Calculated properties

compound & symmetry & case & method & remark & result & measured \\
\hline
MgHfB₄ & Pmmm, orthorhombic & neutral B monovacancy (site 1 of 2), supercell of 24 atoms & r2SCAN & - & density of states within about 0.4 eV of the Fermi level 0.217 states/eV per atom & - \\
YTi₂Ga₄ & I4/mmm, tetragonal & - & PBE & - & density of states within about 0.4 eV of the Fermi level 0.802 states/eV per atom & - \\
(100)-oriented rutile VO₂ surface & P4₂/mnm, tetragonal & thickness t = 9.1 Å & PET-OMat-S (machine-learned potential) & - & surface energy 1.03 J/m² & - \\
WSSe & Cm, monoclinic & free-standing 2D crystal, N = 3 layers & LDA & doubtful & mean electron mass 0.58 electron masses & - \\
(111)-oriented antifluorite K₂S surface & - & thickness t = 16.6 Å & LDA & - & surface energy 0.23 J/m² & - \\
Sr₂AgAuBi₂ & P6̄m2, hexagonal & - & PBE & doubtful & elastic constant C44 14.97 GPa; Poisson's ratio (Hill average) 0.365; longitudinal speed of sound in a polycrystal 2.546 km/s; transverse speed of sound in a polycrystal 1.175 km/s; elastic Debye temperature 125.7 K & - \\
Ba2ZrRuO6 & C2/m & - & r2SCAN & - & net moment 0.20 μB per atom & - \\
(100)-oriented ordered Ta₀.₂₅Nb₀.₇₅N surface & Imm2, orthorhombic & thickness t = 5.9 Å & PBE & - & density of states within about 0.2 eV of the Fermi level 0.674 states/eV per atom & - \\
Ge₂SiN₄ & P2₁/m, monoclinic & - & PW91 & - & theoretical smallest direct gap 2.841 eV & - \\
PtTe & R3̄m, rhombohedral & Ga-on-Pt substitution, sublattice concentration 1/14 & PBEsol & - & density of states within about 0.4 eV of the Fermi level 0.462 states/eV per atom & - \\
(100)-oriented AgAl₃ surface & C2/m, monoclinic & thickness t = 4.8 Å & PBE & - & mean distance to the nearest neighbour 2.783 Å; distance between the film's outermost nuclei 2.594 Å; shortest distance between two atoms 2.780 Å & - \\
ordered Sn₀.₂Si₀.₃Ge₀.₅ & Cm, monoclinic & - & r2SCAN & - & density of states within about 0.4 eV of the Fermi level 0.057 states/eV per atom & - \\
TiHfZrNbO₈ & Pmmm, orthorhombic & - & revPBE & doubtful: it includes the strain energy of another functional's geometry & energy of formation -2.91 eV per atom & - \\
YNb₂V₄Sn₆ & C222, orthorhombic & - & PBEsol & doubtful: it includes the strain energy of another functional's geometry & energy of mixing from YNb6Sn6 and YV6Sn6 in the P6/mmm structure 15.61 meV/atom & - \\
W4S3Se5 & P3m1 & N substituting for S (site 2 of 3), 1 in 9 & PBE+D3(BJ) & - & substitution energy 1.71 eV & - \\
Cd6Se2STe3 & P31m & - & Stillinger-Weber (force field) & - & shear modulus (Hill average) 24.99 GPa; Young's modulus (Hill average) 63.86 GPa; highest zone-centre vibration of the computed cell 333.9 cm⁻¹; energy of mixing from Cd2STe and Cd2SeTe in the P3m1 structure -0.645 meV/atom; Poisson's ratio (Hill average) 0.278; longitudinal speed of sound in a polycrystal 3.770 km/s & - \\
(100)-oriented Ga₃As₂Sb surface & Imm2, orthorhombic & thickness t = 8.2 Å & optB88-vdW & doubtful: it includes the strain energy of another functional's geometry & surface energy 0.63 J/m² & - \\
K₂NaAlH₆ & Fm3̄m, cubic & - & PBEsol & - & highest zone-centre vibration of the computed cell 1553 cm⁻¹ & - \\
Ti₂CO₂ & I4̄m2, tetragonal & free-standing 2D crystal, N = 3 layers & LDA & - & electron affinity 6.16 eV & - \\
(110)-oriented Ga₂Cu surface & Fm3̄m, cubic & thickness t = 10.2 Å & PW91 & - & work function 4.46 eV & - \\
MnP-type PtSi & - & Ga-on-Si substitution, 12.5% Ga-doped & optB88-vdW & - & density of states within about 0.4 eV of the Fermi level 0.218 states/eV per atom & - \\
CoRu₃Si₈ & Pm3̄m, cubic & - & PBEsol & doubtful: it includes the strain energy of another functional's geometry & energy of mixing from CoSi2 and RuSi2 in the Fm-3m structure -12.46 meV/atom & - \\
Heusler TiAlCo₂ & Fm3̄m, cubic & - & PBE & - & density 6.463 g/cm³; mean distance to the nearest neighbour 2.524 Å; lattice constant a 5.829 Å; mean distance from Ti to its 8 nearest neighbours 2.524 Å; mean distance from Al to its 8 nearest neighbours 2.524 Å & a = 5.849 Å \\
ordered In₀.₆Ga₀.₄P₀.₆As₀.₄ & Imm2, orthorhombic & neutral Ga-on-P antisite (site 2 of 3), supercell of 30 atoms & LDA & - & mean outward shift of the defect site's first shell of neighbours 0.043 Å; largest shift of a host atom 0.072 Å & - \\
SnPbGeSiO₈ & Pmmm, orthorhombic & - & MACE-MPA-0 (machine-learned potential) & - & elastic Debye temperature 519.5 K & - \\
InGa₂P₃ & Imm2, orthorhombic & - & HSE06@PBE & - & theoretical smallest direct gap 2.105 eV & - \\
MoS2 & - & sheet & PBEsol & - & electron affinity 4.16 eV & - \\
ZrSc₅GaTe₂ & Amm2, orthorhombic & - & PBEsol & - & energy of formation -0.77 eV per atom & - \\
r-BN & - & free-standing 2D crystal, N = 4 layers & HSE06 & - & theoretical band gap 5.36 eV & BN (R3m): optical gap = 6.15 eV (film, 1 layer, 4 K, deep-UV reflectance contrast) \\
Laves phase KBi₂ & - & neutral Bi self-interstitial, supercell size: 24 atoms, chemical potential limit: Bi-rich & MACE-MPA-0 (machine-learned potential) & - & defect formation energy 0.95 eV & - \\
ordered AlP₀.₆As₀.₄ & I4̄m2, tetragonal & Si-on-Al substitution (next to 4 As), sublattice concentration 1/25 & r2SCAN & - & substitution energy 2.09 eV & - \\
(100)-oriented Cr₃GeN surface & P4̄2₁m, tetragonal & thickness t = 7.9 Å & PET-MAD-S 1.6 (machine-learned potential) & - & surface energy 2.41 J/m² & - \\